First-principles data

| Compound | Symmetry | System | measured | Functional | Remark | Result |
|---|---|---|---|---|---|---|
| HfZrAs2P2 | #6 | +2.4% uniaxial strain along [100] | - | DFT-PBE | - | d_max from As to its first coordination shell 2.994 Å; mean transverse normal strain -0.584 % |
| CsCl-type LiHg | - | - | - | DFT (LDA) | - | density of states N(E) averaged over approximately EF ± 0.2 eV 0.279 states/eV per atom; mean Fermi speed 12.25 10⁵ m/s |
| NbWSe4 | P-6m2 | - | - | PBE+D3(BJ) | - | a-axis length 3.345 Å; unit cell dimension c 12.64 Å; calculated density 8.034 g/cm^3; average nearest-neighbour interatomic distance 2.562 Å; minimum first-shell coordination distance d_min of Se 2.546 Å; d_max from Se to its first coordination shell 2.577 Å |
| ZnSnSb2 | P-4m2 | - | - | DFT-PBE | - | lowest zone-centre optic mode frequency (negative when imaginary) 42.16 cm⁻¹ |
| RuNiAl4 | #166 | +3% biaxial strain in the (10-10) plane | - | PET-OMat-S (machine-learned potential) | - | total energy per atom referenced to zero strain 13.68 meV atom⁻¹; mean biaxial stress (tension positive) 4.384 GPa |
| Y2InBN4 | #8 | - | - | revPBE | - | effective mass of electrons 0.40 mₑ |
| Ge3HfO8 | Immm | -1.5% uniaxial strain along [010] | - | DFT-PBEsol | - | V/N 10.1 Å³ per atom |
| FeCo2Ni | P-6m2 | - | - | PET-OMat-S (machine-learned potential) | - | lowest zone-centre optic mode frequency (negative when imaginary) 107.1 cm⁻¹ |
| InGa2AlAs4 | #160 | -2% uniaxial strain along [0001] | - | PET-MAD-S 1.6 (machine-learned potential) | - | V/N 23.9 Å³ per atom |
| HfNb2CN2 | #156 | - | - | PET-OMat-S (machine-learned potential) | - | Hill shear modulus 131.2 GPa; E_Hill 338.0 GPa; c11 438.5 GPa; c12 150.1 GPa; c13 212.1 GPa; c33 367.5 GPa |
| ScGaO3 | #221 | - | - | DFT-PBE | - | c44 76.07 GPa; Poisson's ratio νH in the Hill approximation 0.290; longitudinal sound velocity vl (polycrystalline) 7.808 km/s; transverse wave speed cT in a polycrystalline solid 4.246 km/s; ΘD (elastic) 638.0 K |
| CrTiCN | #6 | - | - | DFT-r2SCAN | - | magnetic moment 0.00 μB per atom |
| HfS2 | - | two-dimensional crystal | - | r2SCAN+rVV10 | - | electron affinity (EA) 5.07 eV |
| rhombohedral Al4C3 | - | +1.5% biaxial strain in the (0001) plane | unstrained Al4C3 (R-3m): volume = 11.42 Å³/atom (diffraction) | DFT-r2SCAN | - | V/N 11.7 Å³ per atom |
| MgCd2ZnTe4 | #8 | - | - | DFT-PBE | - | a-axis length 15.19 Å; b 4.578 Å; unit cell dimension c 7.955 Å; calculated density 5.027 g/cm^3; average nearest-neighbour interatomic distance 2.762 Å; β (conventional cell) 99.93 ° |
| In3AlO6 | R3 | -2.4% uniaxial strain along [0001] | - | DFT-PBE | - | effective mass of electrons 0.20 mₑ |
| WTiS2Se2 | #187 | - | - | DFT (LDA) | - | ΔHf -0.97 eV/atom |
| AlInGa2O6 | R3 | - | - | DFT-PBEsol | - | V/N 10.1 Å³ per atom |
| W3VS7Se | #156 | - | - | DFT-PBEsol | - | density of states N(E) averaged over approximately EF ± 0.4 eV 0.169 states/eV per atom; spin polarization near EF -17.39 %; maximum local spin moment 0.791 μB |
| PtPdSi | F-43m | - | - | DFT-PBEsol | - | incompressibility 209 GPa |
| A15 Nb3Au | - | - | a = 5.215 Å (diffraction) | DFT-PBEsol | - | calculated density 11.43 g/cm^3; average nearest-neighbour interatomic distance 2.661 Å; a-axis length 5.170 Å; mean distance between the gold site and the 12 closest atoms 2.890 Å |
| InBSb2 | #160 | - | - | DFT-PBE | - | V/N 27.3 Å³ per atom |
| Ti2Si3C5 | P3m1 | -0.5% uniaxial strain along [0001] | - | DFT-PBEsol | - | total energy per atom referenced to zero strain 0.284 meV atom⁻¹; axial stress under uniaxial loading (tensile positive) -1.496 GPa |
| MgTe3 | P-421m | - | - | DFT-PBEsol | doubtful | reciprocal of the direction-averaged inverse hole effective mass 0.317 mₑ |